First-principles data

Crystal  Symmetry  experimental value  Method  Formation enthalpy [eV atom⁻¹]
CuAgCs2O2  #38  -  r2SCAN  -0.95
SrAl2Te4  I422  -  r2SCAN+rVV10  -0.99
CuSrP  #194  -  PBEsol  -0.86
tsumoite (bismuth monotelluride)  -  formation enthalpy = -34 kJ/mol (298 K, EMF of concentration cells)  vdW-DF-cx  -0.18
BiGdTe  #129  -  r2SCAN  -1.19
InLa4I5  #12  -  optB86b-vdW  -1.18
Fe2CaF6  #12  -  r2SCAN+U  -3.06
tetragonal cobalt(II) selenide  -  CoSe (P63/mmc): formation enthalpy = -14.6 kcal/mol (298 K)  r2SCAN+rVV10  -0.20
Cr3VCl2F6  C2/m  -  r2SCAN+rVV10  -2.35
NbLi2Se2Br  #194  -  HSE06+D3  -1.40
AgCoCl3  P3m1  -  r2SCAN+rVV10  -0.77
U2OSe2  Pnma  -  r2SCAN+rVV10  -2.20
HgIr3B2  #191  -  r2SCAN  -0.01
Zr3GeB4  #187  -  PBE  -0.92
Cr3Ga2O8  #12  -  r2SCAN+U  -2.24
Cs2Cu3ZrF12  R-3m  -  HSE06  -2.72
Pt2MoW  #123  -  r2SCAN  -0.23
aluminium vanadate  #82  -  r2SCAN+U  -2.75
lithium metaborate  #92  LiBO2 (P21/c): formation enthalpy = -1032.2 kJ/mol (298.15 K)  r2SCAN  -2.54
sodium gallate  #166  -  r2SCAN  -2.04
BeClF  I-4  -  r2SCAN0  -2.62
MnNaAs  #129  -  PBE  -0.41
VMnNa2O4  #7  -  r2SCAN  -2.18
lithium zinc thiophosphate  #112  -  r2SCAN+rVV10  -0.78